Calculated properties

crystal  space group  case  functional  remark  result  lab value
Nb2Ti3Ge3  P6_3/mcm, No. 193  -  a learned potential, on slabs that it relaxed and DFT didn't  -  weighted surface energy ⟨γ⟩ from the Wulff construction (slabs optimised with an ML potential, not with DFT) 2.27 J/m²; relative area of the predominant {hkl} family on the equilibrium crystal shape (ECS), from MLIP-optimized slabs without DFT reoptimization 31 %; flatness of the Wulff polyhedron based on surface slabs relaxed only with a machine-learned force field 1.16; equilibrium morphology elongation (slabs optimised with an ML potential, not with DFT) 1; sphericity of the equilibrium crystal shape from slabs relaxed with a machine-learning potential rather than DFT 0.97  -
NiSeO4  Cmcm, No. 63  -  r2SCAN+U  -  maximum local moment m_max 1.72 μB; magnetization 0.00 T; magnetic energy difference ΔE = E_other − E_FM (lowest-energy other order) -12 meV per magnetic atom  -
WV7La8O32  P1, No. 1  -  HSE06  the magnetic order is undecided  maximum local moment m_max 0.70 μB; magnetization 0.02 T  -
Zr4Mo7O32S  P1, No. 1  -  r2SCANh  -  computed band-gap energy 4.10 eV  -
AlCo3Lu2(10-11) slab  R-3m, No. 166  -  r²SCAN  -  surface formation energy 1.84 J/m²  -
Hf3GeO8(001) slab  I-42m, No. 121  -  band alignment (HSE06, as a correction to r2SCAN)  -  conduction-band discontinuity ΔE_C relative to cubic SiC at the HSE06 level 1.88 eV; HSE06 valence band offset (hole barrier) from cubic SiC 2.26 eV; HSE06 barrier height min(Φ_e, Φ_h) from SiC (cubic) for the most stable surface orientation 1.88 eV  -
Be8Cd7PbSn16P32  P-4  -  r2SCANh  -  formation energy per atom -0.18 eV atom⁻¹  -
Ga15CoCu16Se24S8  P1, No. 1  -  r²SCAN  -  volume 20.9 Å3/atom  -
YNi4Ge2  P42/mnm  (211) surface, no spin  r²SCAN  -  work function Φ 4.19 eV  -
Sb2SeS2  Pnma  -  HSE06  -  computed band-gap energy 0.73 eV  Sb2SeS2 (alloy, Pnma): band gap 1.42 eV (film, optical transmission)
beta-VO5S(011) slab  Pnma, No. 62  -  r2SCAN+U  -  surface formation energy 0.57 J/m²  -
PbTeO3(101) slab  P4_1, No. 76  -  r2SCAN+rVV10  may be polar  surface formation energy 0.60 J/m²  -
Cu3Pd2Ca(0001) slab  P6/mmm, No. 191  -  r²SCAN  -  surface formation energy 1.43 J/m²  -
Hf2RuAl3  P63/mmc  -  r²SCAN  -  formation energy per atom -0.65 eV atom⁻¹  -
Te2O3F2(001) slab  P-1, No. 2  -  r2SCAN+rVV10  -  semilocal EA 3.53 eV; ionization energy (IE) calculated with a semilocal XC functional 7.46 eV  -
skutterudite CoP3  -  Be interstitial  r²SCAN  -  ΔV_rel(Be_i) 5.3 Å³; total magnetic moment of the cell with one extra Be atom relative to the pristine cell 0.00 μB  -